Simulation summary

In experiments on SnO2 (P42/mnm), the volume is 11.92 Å³/atom (diffraction). We ran rigid-ion Morse (force field) on fluorite-type SnO₂ and found that its volume is 10.9 Å³ per atom.
We ran LDA on NaTiPO5 (space group C2/c) (remark: doubtful: it includes the strain energy of another functional's geometry) and found that its formation energy is -3.01 eV per atom.
Experimentally, unstrained C6H6 (Pbca) has an optical gap of 4.7 eV (lowest singlet exciton). We ran HSE06+D3(BJ) on benzene I (C₆H₆) (ε_biax = +0.75% in the (010) plane) and found that its theoretical smallest direct gap is 5.519 eV, its hole mass (harmonic mean over directions) is 2.360 m_e, its energy relative to the unstrained cell is 0.045 meV/atom and its mean in-plane stress, positive in tension is 0.045 GPa.
When Ba2PbO2S2 (space group P21/m) is calculated with HSE06, the theoretical band gap is 2.33 eV.
We ran SevenNet-l3i5 (machine-learned potential) on HfNbZn6 (space group P4/mmm) and found that its formation energy is -0.18 eV per atom.
We ran LDA on TaScS₄ (space group P2/m) and found that its volume is 19.4 Å³ per atom.
We ran PBEsol on Au₂ZnRh₂Y₃ (space group Ama2) (shear strain of +1.5% between the [100] and [001] directions) and found that its density of states within about 0.4 eV of the Fermi level is 0.604 states/eV per atom, its energy relative to the unstrained cell is 0.645 meV/atom and its shear stress is 0.692 GPa.
When ZrSn2PtSe8 (space group P2/m) (at 2 GPa) is calculated with HSE12, the theoretical smallest direct gap is 1.132 eV.